| Crystal | Symmetry | System | measured | Method | Remark | Result |
|---|---|---|---|---|---|---|
| ordered ZnS0.5Se0.5 | Pm | - | - | v2-sregTM | - | calculated maximum bandgap in the neighbourhood of the Fermi energy 1.900 eV; calculated occupied-unoccupied gap 1.900 eV |
| VCu2RbS4 | Ama2 | Tl_Rb defect, substituted fraction x = 1/4 | undoped VCu2RbS4 (Ama2): band gap = 1.45 eV (optical measurement) | DFT-HSE06 | - | calculated maximum bandgap in the neighbourhood of the Fermi energy 2.145 eV; calculated occupied-unoccupied gap 2.145 eV |
| AuNaC2 | P4/mmm | Ag_Au defect, substituted fraction x = 1/16 | - | optB88-vdW | - | calculated maximum bandgap in the neighbourhood of the Fermi energy 1.238 eV; calculated occupied-unoccupied gap 1.238 eV |
| magnesium dicarbide | P4_2/mnm | Zr_Mg defect, substituted fraction x = 1/16 | - | GW (G0W0 from r²SCAN) | - | calculated maximum bandgap in the neighbourhood of the Fermi energy 2.624 eV; calculated occupied-unoccupied gap 1.034 eV |
| silver aluminum oxide | P6_3/mmc | Fe_Ag defect, substituted fraction x = 1/8 | undoped AgAlO2 (Pna21): band gap = 2.95 eV (powder) | DFT-HSE06 | doubtful: the run may have ended in a false, metastable or unconverged electronic or spin state | calculated maximum bandgap in the neighbourhood of the Fermi energy 0.871 eV; largest single-site spin moment (m_max) 3.326 Bohr magnetons |
| RuAsP | P2/m | - | RuAsP (phase not stated): band gap = 0.8 eV | B3LYP | doubtful: the k-points may have missed a band edge, or a crossing of bands | calculated maximum bandgap in the neighbourhood of the Fermi energy 1.216 eV; calculated occupied-unoccupied gap 1.216 eV |
| wurtz-stannite CZSiS | - | Ag_Cu defect, substituted fraction x = 1/8 | undoped Cu2ZnSiS4 (orthorhombic, wurtzite-derived, Pmn21): band gap = 3.04 eV | HSE12s | - | calculated maximum bandgap in the neighbourhood of the Fermi energy 2.866 eV; calculated occupied-unoccupied gap 2.866 eV |
| silicon ditelluride | - | V_Te (q = 0) defect (site 2 of 2) in a sheet, 24 atoms/cell | - | HSE12 | - | calculated maximum bandgap in the neighbourhood of the Fermi energy 2.490 eV; calculated occupied-unoccupied gap 2.490 eV |
| ordered CsBr0.6I0.4 | C2/m | - | - | DFT-HSE06 | - | calculated maximum bandgap in the neighbourhood of the Fermi energy 4.928 eV; calculated occupied-unoccupied gap 4.928 eV |
| Mg2Zn5S7 | R3m | Cd substituting for Mg (site 2 of 2), 1 in 6 | - | M06-2X | - | calculated maximum bandgap in the neighbourhood of the Fermi energy 6.052 eV; calculated occupied-unoccupied gap 6.052 eV |
| AlInSe3 | Cmc2_1 | Se_Al (q = 0) defect, 30 atoms/cell | - | GW (G0W0 from r²SCAN) | - | calculated maximum bandgap in the neighbourhood of the Fermi energy 0.950 eV; calculated occupied-unoccupied gap 0.950 eV |
| BaHSI | P63mc | neutral H vacancy, 32-atom cell | - | DFT-HSE06 | - | calculated maximum bandgap in the neighbourhood of the Fermi energy 2.834 eV; calculated occupied-unoccupied gap 2.017 eV; total spin magnetic moment of the cell 1 Bohr magnetons |
| chalcopyrite zinc tin diphosphide | I-42d | Nb_Sn defect, substituted fraction x = 1/8 | undoped ZnSnP2 (I-42d): band gap = 1.62 eV | TASK | - | calculated maximum bandgap in the neighbourhood of the Fermi energy 0.324 eV; calculated occupied-unoccupied gap 0.126 eV |
| ZnAuRbS2 | Cmme | - | - | DFT-HSE06 | - | calculated maximum bandgap in the neighbourhood of the Fermi energy 2.737 eV; calculated occupied-unoccupied gap 2.737 eV |
| GeC | P3m1 | B substituting for C (site 4 of 5), 1 in 15 | - | DFT-PBEsol | - | calculated maximum bandgap in the neighbourhood of the Fermi energy 1.478 eV; calculated occupied-unoccupied gap 0.000 eV |
| Ca2BN2F | Pnma | - | - | DFT (LDA) | - | calculated maximum bandgap in the neighbourhood of the Fermi energy 2.752 eV; calculated occupied-unoccupied gap 2.752 eV |
| GaPt2Ti2Sb | I-42d | - | - | DFT-HSE06 | - | calculated maximum bandgap in the neighbourhood of the Fermi energy 1.432 eV; calculated occupied-unoccupied gap 1.432 eV |
| ordered Mg0.25Cd0.25Zn0.5O | I-4 | As_O defect, substituted fraction x = 1/16 | - | r²SCAN+D3(BJ)-ATM | doubtful | calculated maximum bandgap in the neighbourhood of the Fermi energy 0.286 eV |
| MgZrTa2O8 | P2 | neutral Ta vacancy (site 1 of 2), 24-atom cell | - | DFT-r2SCAN | - | calculated maximum bandgap in the neighbourhood of the Fermi energy 2.298 eV; calculated occupied-unoccupied gap 0.000 eV |
| BaGaGeH | P3m1 | - | - | DFT-HSE06 | - | calculated maximum bandgap in the neighbourhood of the Fermi energy 0.881 eV; calculated occupied-unoccupied gap 0.881 eV |
| lutetium vanadate | C2/c | Ir_Lu defect, substituted fraction x = 1/4 | undoped LuVO4 (I41/amd): band gap = 3.76 eV (optical absorption) | vdW-DF-cx | - | calculated maximum bandgap in the neighbourhood of the Fermi energy 1.284 eV; calculated occupied-unoccupied gap 1.284 eV |
| RbBe4As3 | P4/mmm | - | - | TASK | - | calculated maximum bandgap in the neighbourhood of the Fermi energy 1.464 eV; calculated occupied-unoccupied gap 1.464 eV |
| ScCsS2 | R3m | V_S (q = 0) defect (site 2 of 2), 28 atoms/cell | - | DFT-r2SCAN | doubtful: the moment doesn't fit the electron count, so bands are partly filled on this k-mesh | calculated maximum bandgap in the neighbourhood of the Fermi energy 1.968 eV; calculated occupied-unoccupied gap 0.000 eV |
| palladium(II) sulfate | C2/c | - | - | AM05 | - | calculated maximum bandgap in the neighbourhood of the Fermi energy 1.119 eV; calculated occupied-unoccupied gap 1.119 eV |
| Mg3HgSe4 | Pmn21 | Bi substituting for Hg, 1 in 4 | - | DFT-PBEsol | - | calculated maximum bandgap in the neighbourhood of the Fermi energy 1.453 eV; calculated occupied-unoccupied gap 0.000 eV |
| CdAg2SiSe4 | I-42m | Cu_Cd defect, substituted fraction x = 1/4 | - | DFT-r2SCAN | doubtful: the moment doesn't fit the electron count, so bands are partly filled on this k-mesh | calculated maximum bandgap in the neighbourhood of the Fermi energy 0.735 eV; calculated occupied-unoccupied gap 0.000 eV |
| In2Si2O7 | C2/m | Rh substituting for Si, 1 in 6 | - | DD-PBE0 | - | calculated maximum bandgap in the neighbourhood of the Fermi energy 4.045 eV; calculated occupied-unoccupied gap 4.045 eV; total spin magnetic moment of the cell 1 Bohr magnetons; largest single-site spin moment (m_max) 0.536 Bohr magnetons |
| SnMnAg2S4 | I-4 | - | SnMnAg2S4 (monoclinic): band gap = 2.0 eV | DFT-r2SCAN | - | calculated maximum bandgap in the neighbourhood of the Fermi energy 1.089 eV; calculated occupied-unoccupied gap 1.089 eV |
| MgCd6ZnSe8 | I-4m2 | - | - | SCAN0 | - | calculated maximum bandgap in the neighbourhood of the Fermi energy 2.586 eV; calculated occupied-unoccupied gap 2.586 eV |
| Ag2Te3Mo3O16 | C2 | V_O (q = 0) defect (site 6 of 8), 24 atoms/cell | undoped Ag2Te3Mo3O16 (C2): band gap = 2.85 eV | LAK | doubtful | calculated maximum bandgap in the neighbourhood of the Fermi energy 1.023 eV |
| RaB2SnO6 | R-3 | N_O defect, substituted fraction x = 1/18 | - | DFT-HSE06 | - | calculated maximum bandgap in the neighbourhood of the Fermi energy 3.312 eV; calculated occupied-unoccupied gap 3.312 eV; total spin magnetic moment of the cell 1 Bohr magnetons; largest single-site spin moment (m_max) 0.507 Bohr magnetons |
| Ba4N2HI | R-3m | Se_I defect, substituted fraction x = 1/4 | - | DFT-HSE06 | - | calculated maximum bandgap in the neighbourhood of the Fermi energy 1.360 eV; calculated occupied-unoccupied gap 0.000 eV; total spin magnetic moment of the cell 1 Bohr magnetons; largest single-site spin moment (m_max) 0.397 Bohr magnetons |